First-principles data

r2SCAN run on BaGa₂As₂ (space group P2/m, monoclinic) finished: volume = 26.0 Å³/atom; vs experiment: BaGa2As2 (P21/c): volume = 25.62 Å³/atom (200 K, diffraction)
vdW-DF3-opt2 run on LN-type ZnTiO₃ finished: volume = 10.3 Å³/atom